γ-MnO(OH) (P21/c): theory against experiment

### Volume
| source | value | notes |
|---|---|---|
| r²SCAN | 8.399 Å³/atom | calculated |
| r2SCAN+rVV10 | 8.31 Å³/atom | calculated |
| r2SCAN+U | 8.53 Å³/atom | calculated |
| MACE-MPA-0 (machine-learned potential) | 8.948 Å³/atom | calculated |
| PBEsol | 8.121 Å³/atom | calculated |
| CHGNet 0.3.0 (machine-learned potential) | 8.968 Å³/atom | calculated |
| PBE | 8.71 Å³/atom | calculated |
| r2SCAN+U+rVV10 | 8.41 Å³/atom | calculated |
| PBE+U | 8.742 Å³/atom | calculated |
| experiment | 8.45 Å³/atom | diffraction |

### Highest zone-center phonon (calculated without LO-TO splitting)
| source | value | notes |
|---|---|---|
| r2SCAN+U | 2758 cm⁻¹ | calculated |
| experiment | 2650 cm⁻¹ | gamma-MnOOH, powder, FTIR |

### Formation energy
| source | value | notes |
|---|---|---|
| r2SCAN+U+rVV10 | -1.695 eV/atom | calculated |
| r²SCAN | -1.707 eV/atom | calculated |
| r2SCAN+rVV10 | -1.755 eV/atom | calculated |
| PBEsol | -1.456 eV/atom | calculated |
| PBE | -1.412 eV/atom | calculated |
| r2SCAN+U | -1.69 eV/atom | calculated |
| experiment | -577 kJ/mol, or -1.5 eV/atom | formation enthalpy, monoclinic, 298 K |